Zr3Sn in #225, uniaxial [111] strain of +4.5% / r²SCAN / mean atomic volume: 22.6 A^3/atom [expt.: unstrained Zr3Sn (Pm-3n): volume 22.31 Å³/atom (diffraction)]
Pt3Ag in #65, uniaxial [001] strain of -1% / PET-OMat-S (machine-learned potential) / mean atomic volume: 15.9 A^3/atom [expt.: unstrained Pt3Ag (Pm-3m): volume 14.83 Å³/atom (diffraction)]
TiFe in #221, +2.4% biaxial strain parallel to (001) / EAM (force field) / lowest zone-centre optic mode frequency (negative when imaginary): 246.0 cm^-1
PbGe in #156 / PBE / density of electronic states g(E) within roughly 0.2 eV on either side of the Fermi level: 0.366 states/eV per atom
Pb6SnS7 in R-3, -2% uniaxial strain along [11-20] / HSE06 / computed band-gap energy: 0.31 eV
Zr3GeO8 in #65 / WC / computed minimum direct band gap: 2.155 eV
TiSn2S4Se2 in #156 / PBE+D3(BJ) / E_f: -0.73 eV per atom
Sr4VMn2O10 in #139 / r²SCAN / maximum local spin moment: 3.190 μ_B
TaNbO5 in #6 / PBE / mean atomic volume: 14.1 A^3/atom
In2Ga3As5 in #160, +1.5% biaxial strain parallel to (0001), zero out-of-plane strain / PET-MAD-S 1.6+D3(BJ) (machine-learned potential) / E(ε) − E(0): 4.876 meV atom⁻¹ / average of the two in-plane principal stresses (tension taken as positive): 2.051 GPa
SrRuO3 in I4/mcm / vdW-DF-C09 / density of electronic states g(E) within roughly 0.2 eV on either side of the Fermi level: 0.648 states/eV per atom / spin polarization around the Fermi energy: -13.41 % / maximum local spin moment: 0.864 μ_B [expt.: SrRuO3 (perovskite, Pnma): ordered moment 1.4 μB (for Ru, neutron diffraction)]
Ti2CdPb in #47 / PET-OMAD-S (machine-learned potential) / mean atomic volume: 19.0 A^3/atom
PtSe2 (platinum diselenide), sheet, uniaxial strain of -2.4% in the sheet plane, transverse to the shortest primitive vector / PBE / ionization energy: 5.54 eV
InAuO in #67 / PBEsol / E_f: -0.27 eV per atom
Hg2Zn3S4Se in Imm2, +1.5% shear strain between [100] and [010] / PBE / effective mass of electrons: 0.06 mₑ
wurtzite SiGe in P63mc, -1.5% uniaxial strain along [11-20] / Tersoff (force field) (remark: without LO-TO splitting) / highest-frequency Γ mode without LO–TO splitting: 457 cm^-1 [expt.: Si0.5Ge0.5 (diamond-type random alloy, Fd-3m): highest zone-centre phonon 490 cm⁻¹ (film, 300 K, Raman scattering)]
Zn2PbGeO6 in #146 / PET-OMAD-S (machine-learned potential) / bulk modulus B_0: 170 GPa
TiSi2O6 in #21, -2.4% biaxial strain parallel to (100) / PBE / harmonic average of the effective mass of holes over crystal directions: 2.015 mₑ
NaLiCrO4 in #63, +4.5% shear, axes [001] and [100] / PET-OMat-S (machine-learned potential) / E(ε) − E(0): 2.059 meV atom⁻¹ / shearing stress (τ): 1.102 GPa
Mn2P2S3Se3 in #8 / rSCAN / magnetic moment: 0.00 μ_B/atom
w-aluminum nitride, +3% biaxial strain parallel to (0001) / r²SCAN+D4 / computed minimum direct band gap: 4.312 eV [expt.: unstrained AlN (P63mc): band gap 6.1 eV (direct)]
K4Ag2AsBi in #38, -1.5% biaxial strain parallel to (001) / HSE06@PBE / computed band-gap energy: 1.64 eV
TiAl3 (titanium trialuminide) in #65 / PET-OMat-S (machine-learned potential) / lowest zone-centre optic mode frequency (negative when imaginary): 164.1 cm^-1
WO3 in Pm-3m / B3LYP / computed band-gap energy: 1.99 eV [expt.: WO3 (P21/c): band gap 2.7 eV (n-type)]
Sn2GeSe3 in P-3m1 / PBEsol / mean atomic volume: 24.6 A^3/atom
SnGeSi4N8 in #6, uniaxial [001] strain of +3% / SevenNet-0 (machine-learned potential) / mean atomic volume: 12.0 A^3/atom
FeTeSe in #31, uniaxial [010] strain of -1.5% / PET-OMat-S (machine-learned potential) / lowest zone-centre optic mode frequency (negative when imaginary): 115.3 cm^-1
RbCsMg2F6 in #123 / r²SCAN / effective mass of electrons: 0.45 mₑ
Al5As4Sb in #8 / PBE+D3 / harmonic average of the effective mass of holes over crystal directions: 0.379 mₑ
double perovskite barium iron molybdate in #225 / WC / density of electronic states g(E) within roughly 0.2 eV on either side of the Fermi level: 0.187 states/eV per atom / spin polarization around the Fermi energy: -100 % / maximum local spin moment: 3.554 μ_B [expt.: ordered moment 4.1 μB (for Fe, 10 K, neutron powder diffraction)]
SnGeSi2O8 in #6 / LDA / effective mass of electrons: 0.34 mₑ
BiScO3 in Pnma, +3% uniaxial strain along [100] / PBEsol / longest Sc bond length in the first coordination shell: 2.153 Å / average lateral strain: -0.911 %